Calculated properties

PBEsol run on Mn2BiCl (space group P-6m2) finished: maximum atom-resolved spin moment = 4.128 μ_B
mBJ run on YScInN3 (space group Cm) finished: hole effective mass (harmonic mean over directions) = 0.573 m_0
PBE run on orthorhombic ErDyMnB2 (space group No. 62) finished: mean atomic volume = 17 Å3/atom
LDA (VWN) run on CuBr, ultrathin sheet finished: computed energy gap = 1.5 eV
PBE run on cubic Eu2PtAu (space group No. 225), +2.4% biaxial strain in the (001) plane finished: total magnetic moment per atom = 3.5 Bohr magnetons per atom
PBEsol run on trigonal Ga2AlN3 (space group No. 156), P3m1 order with 17% unlike pairs finished: E_form = -0.9 eV/atom
PBE run on orthorhombic CdInAlO4 (space group No. 74) finished: length of lattice vector a = 6.095 Å, b lattice parameter = 6.434 Å, cell parameter along the c axis = 8.977 Å, theoretical density = 6.005 g/cm³, mean nearest-neighbour distance = 2.026 Å, shortest bond length from O to its first coordination sphere = 1.938 Å
MACE-MPA-0 (machine-learned potential) run on orthorhombic MgSb2O5 (space group No. 63) finished: E_form = -1.7 eV/atom
r2SCAN run on rhombohedral NaMoSO (space group No. 160), +2% biaxial strain in the (0001) plane, other dimensions held finished: mean nearest-neighbour distance = 2.299 Å, shortest bond length from Mo to its first coordination sphere = 2.249 Å, largest Mo–ligand distance in the first coordination shell = 2.392 Å
PBE run on In4GaSb5 (space group Imm2), +1.2% uniaxial strain along [001] finished: computed energy gap = 0.0 eV [expt.: unstrained Ga0.2In0.8Sb (alloy, F-43m): band gap 0.23 eV (polycrystal, 300 K, electrical and optical)]
PBEsol run on CoNi3O4 (space group P2/m) finished: mean atomic volume = 9 Å3/atom
PET-OMat-S (machine-learned potential) run on orthorhombic TlBiCr2O6 (space group No. 25) finished: bulk modulus K = 64 GPa
HSE06 run on tetragonal Hf2SnTiO8 (space group No. 121) finished: computed energy gap = 3.8 eV
HSE06 run on HfZr3S8, sheet finished: electron affinity χ = 5.0 eV
PBEsol run on rhombohedral YAlS3 (space group No. 167) finished: theoretical density = 3.709 g/cm³, mean nearest-neighbour distance = 2.433 Å, length of lattice vector a = 6.630 Å, cell parameter along the c axis = 14.96 Å, average nearest-neighbor distance at the 2-coordinate S site = 2.378 Å
rev-vdW-DF2 run on orthorhombic MnFeSeTe (space group No. 25) finished: total magnetic moment per atom = 0.9 Bohr magnetons per atom
LDA run on rhombohedral Li2NbOsO6 (space group No. 146), +2.4% biaxial strain in the (0001) plane, other dimensions held (remark: doubtful) finished: strain energy = 9.501 meV per atom
r2SCAN run on orthorhombic CuZnSn4O10 (space group No. 38) finished: E_form = -1.6 eV/atom
PBE run on tetragonal Ag2In4Sn (space group No. 107), +1.6% biaxial strain in the (100) plane finished: density of electronic states g(E) within roughly 0.2 eV on either side of the Fermi level = 0.432 states/eV per atom
PBEsol run on rhombohedral BiMn2SbO6 (space group No. 146), +2.25% biaxial strain in the (0001) plane finished: maximum atom-resolved spin moment = 3.691 μ_B, mean biaxial stress (tension positive) = 5.978 GPa
PBE run on hexagonal AgAl (space group No. 187) finished: mean atomic volume = 17 Å3/atom [expt.: AgAl (R-3m): volume 17.18 Å³/atom (diffraction)]
GW (G0W0@LDA) run on zinc blende CdS finished: computed energy gap = 2.0 eV [expt.: band gap 2.4 eV (zincblende, 300 K, direct)]
SevenNet-0+D3(BJ) (machine-learned potential) run on trigonal ordered HfS1.2Se0.8 (space group No. 156), +1% biaxial strain in the (0001) plane finished: mean atomic volume = 23 Å3/atom
GW (G0W0@PBE) run on cubic ordered Sn0.25Si0.75C (space group No. 215), -0.5% uniaxial strain along [111] finished: computed minimum vertical band gap = 2.450 eV
PBE+D3(BJ) run on Ga8Se5S3 (space group P3m1), +1% biaxial strain in the (0001) plane finished: strain energy = 1.689 meV per atom, mean biaxial stress (tension positive) = 1.135 GPa
PET-OMat-S (machine-learned potential) run on NbAl5 (space group P6322) finished: lowest optical-branch frequency at the BZ center (negative for an imaginary mode) = 146.7 1/cm
rSCAN run on Mo2ReS6, ultrathin sheet finished: density of electronic states g(E) within roughly 0.2 eV on either side of the Fermi level = 0.439 states/eV per atom
PBEsol run on rhombohedral YAl3O6 (space group No. 148) finished: lowest optical-branch frequency at the BZ center (negative for an imaginary mode) = 152.0 1/cm, relative permittivity ε_r (electronic contribution, averaged over directions) = 3.310
Stillinger-Weber (force field) run on rhombohedral Cd3ZnS3Se (space group No. 160), +0.8% biaxial strain in the (10-10) plane finished: mean atomic volume = 25 Å3/atom
PET-OMAD-S (machine-learned potential) run on cubic Zn2La (space group No. 227) finished: E_form = -0.3 eV/atom [expt.: Zn2La (Imma): formation enthalpy -101 kJ/mol (give or take 0.061, at 298 K, by solution calorimetry in tin)]
WC run on tetragonal ordered CdGa1.5Al1.5 (space group No. 115) finished: density of electronic states g(E) within roughly 0.2 eV on either side of the Fermi level = 0.370 states/eV per atom
PBEsol run on monoclinic Fe2InP (space group No. 4), -2.4% biaxial strain in the (100) plane finished: density of electronic states g(E) within roughly 0.2 eV on either side of the Fermi level = 0.724 states/eV per atom, degree of spin polarisation around E_F = -64.09 %, maximum atom-resolved spin moment = 1.419 μ_B, strain energy = 8.283 meV per atom, mean biaxial stress (tension positive) = -4.094 GPa